{"compound": "chalcopyrite zinc germanium diphosphide", "system": "-0.5% biaxial strain in the (110) plane", "method": "GGA-PBEsol", "remark": "doubtful", "static dielectric constant": 14, "experiment": "unstrained ZnGeP2 (chalcopyrite, I-42d): static permittivity 11.48"}
{"compound": "Al3As2Sb", "space_group": "Imm2, orthorhombic", "system": "+3% biaxial strain in the (010) plane", "method": "PET-OMat-S (machine-learned potential)", "total energy per atom referenced to zero strain [meV atom⁻¹]": 17.85, "mean in-plane stress σ∥ (positive = tensile) [GPa]": 3.597}
{"compound": "HfAuCuIn", "space_group": "F-43m, cubic", "method": "GGA-PBEsol", "c44 [GPa]": 66.36, "Poisson's ratio (Hill)": 0.383, "longitudinal wave speed cL in a polycrystal [km s⁻¹]": 3.809, "transverse sound velocity vt of the polycrystalline aggregate [km s⁻¹]": 1.657, "Debye temperature from elastic constants [K]": 215.2}
{"compound": "Cs2KMoBrF5", "space_group": "I4mm", "method": "r²SCAN", "remark": "doubtful: the cell and its end members may not have kept one structure", "mixing energy relative to Cs2KMoBr6 and Cs2KMoF6 in the Fm-3m structure [meV atom⁻¹]": 51.10}
{"compound": "LiNbFeSn", "space_group": "F-43m, cubic", "method": "HSE06", "volume per atom [Å3/atom]": 14}
{"compound": "ZrTiAs", "space_group": "I4/mmm", "system": "at 15 GPa", "method": "LDA", "density of states within about 0.2 eV of the Fermi energy [states/eV per atom]": 0.519}
{"compound": "CdHfSb", "space_group": "P4/nmm, tetragonal", "method": "r²SCAN", "min. optical phonon freq. at Γ (imag. as negative) [cm-1]": 69.93}
{"compound": "PtAu2Al", "space_group": "I4/mcm, tetragonal", "method": "HISS", "density of states within about 0.4 eV of the Fermi energy [states/eV per atom]": 0.297}
{"compound": "Ba2AuN", "space_group": "R3m, rhombohedral", "method": "r²SCAN+rVV10", "remark": "doubtful", "hole effective mass (harmonic mean over directions) [m0]": 1.177}
{"compound": "ZnCdSn2P3As", "space_group": "P1, triclinic", "system": "+2% biaxial strain in the (001) plane, other dimensions held", "method": "r²SCAN", "total energy per atom referenced to zero strain [meV atom⁻¹]": 8.643, "mean in-plane stress σ∥ (positive = tensile) [GPa]": 2.678}
{"compound": "zinc-blende BP", "space_group": "F-43m", "system": "-1.2% uniaxial strain along [001]", "method": "GGA-PBEsol", "total energy per atom referenced to zero strain [meV atom⁻¹]": 1.638, "uniaxial stress σ (positive in tension) [GPa]": -3.759}
{"compound": "Ba2RuRhGe2", "space_group": "P-4m2, tetragonal", "method": "GGA-PBEsol", "volume per atom [Å3/atom]": 25}
{"compound": "LiTlInNbTe4", "space_group": "I222, orthorhombic", "method": "GGA-PBEsol", "theoretical smallest direct gap [eV]": 0.816}
{"compound": "LaNiCuSi", "space_group": "P6_3mc, hexagonal", "method": "GGA-PBEsol", "density of states within about 0.2 eV of the Fermi energy [states/eV per atom]": 0.655, "Hill-averaged shear modulus GH [GPa]": 37.27, "E_Hill [GPa]": 99.78, "c11 [GPa]": 193.8, "c12 [GPa]": 84.54, "c13 [GPa]": 63.63}
{"compound": "ScIn2GaN4", "space_group": "C2/m", "system": "+1.5% biaxial strain in the (010) plane", "method": "HSE06", "theoretical energy gap [eV]": 1.8}
{"compound": "Zn2SiO4", "space_group": "I-42d", "method": "PBEsol+D3(BJ)", "theoretical smallest direct gap [eV]": 2.833, "experiment": "Zn2SiO4 (willemite, R-3): band gap 5.4 eV"}
{"compound": "caesium lead bromide (CsPbBr3)", "space_group": "I4/mcm, tetragonal", "system": "+1.6% biaxial strain in the (110) plane", "method": "r²SCAN", "volume per atom [Å3/atom]": 42, "experiment": "unstrained CsPbBr3 (Pnma): volume 39.66 Å³/atom (293 K, diffraction)"}
{"compound": "LaAuZnSb2", "space_group": "P3m1, trigonal", "method": "PET-OMat-S (machine-learned potential)", "Hill-averaged shear modulus GH [GPa]": 23.85, "E_Hill [GPa]": 61.75, "c11 [GPa]": 95.51, "c12 [GPa]": 34.21, "c13 [GPa]": 33.66, "c33 [GPa]": 64.75}
{"compound": "TiPd2Zn", "space_group": "I4/mmm, tetragonal", "method": "MACE-MPA-0 (machine-learned potential)", "heat of formation [eV atom⁻¹]": -0.6}
{"compound": "MgGeP2", "space_group": "I-42d", "method": "GGA-PBEsol", "remark": "without LO-TO splitting", "top zone-centre optical mode [cm-1]": 381}
{"compound": "CaLaCoGa", "space_group": "F-43m, cubic", "method": "HSE06", "remark": "not the ground state", "volume per atom [Å3/atom]": 25}
{"compound": "Ag3AsSe4", "space_group": "P-43m, cubic", "method": "r²SCAN", "remark": "without LO-TO splitting", "top zone-centre optical mode [cm-1]": 233}
{"compound": "BaCuCrAs2", "space_group": "I-4m2, tetragonal", "method": "r²SCAN", "magnetization M [μ_B/atom]": 0.6}
{"compound": "La2SnTe", "space_group": "R-3m", "method": "GGA-PBEsol", "heat of formation [eV atom⁻¹]": -1.2}
{"compound": "Nb4ZnSnC2", "space_group": "P-6m2, hexagonal", "method": "GGA-PBEsol", "density of states within about 0.2 eV of the Fermi energy [states/eV per atom]": 0.498, "Hill-averaged shear modulus GH [GPa]": 97.03, "E_Hill [GPa]": 245.3, "c11 [GPa]": 308.9, "c12 [GPa]": 104.1, "c13 [GPa]": 118.9}
{"compound": "VW2S4", "space_group": "C2/m", "method": "r²SCAN", "heat of formation [eV atom⁻¹]": -0.8}
{"compound": "SbPSe", "space_group": "Immm, orthorhombic", "method": "GGA-PBEsol", "density of states within about 0.2 eV of the Fermi energy [states/eV per atom]": 0.674}
{"compound": "H2Pb2SOI2", "space_group": "Cm, monoclinic", "method": "rVV10", "volume per atom [Å3/atom]": 25}
{"compound": "NbPt2SSe5", "space_group": "P3m1, trigonal", "method": "r²SCAN+rVV10", "heat of formation [eV atom⁻¹]": -0.6}
{"compound": "Hf2TiSe3Te3", "space_group": "P3m1, trigonal", "system": "at 0.5 GPa", "method": "HSE06+D3(BJ)", "density of states within about 0.2 eV of the Fermi energy [states/eV per atom]": 0.187}
{"compound": "SnSi3", "space_group": "Pmmn, orthorhombic", "system": "-2.25% biaxial strain in the (010) plane", "method": "GFN1-xTB (tight binding)", "min. optical phonon freq. at Γ (imag. as negative) [cm-1]": 54.39}
{"compound": "Zr3Te2", "space_group": "I4/mmm, tetragonal", "method": "r²SCAN+D3(BJ)", "heat of formation [eV atom⁻¹]": -0.9}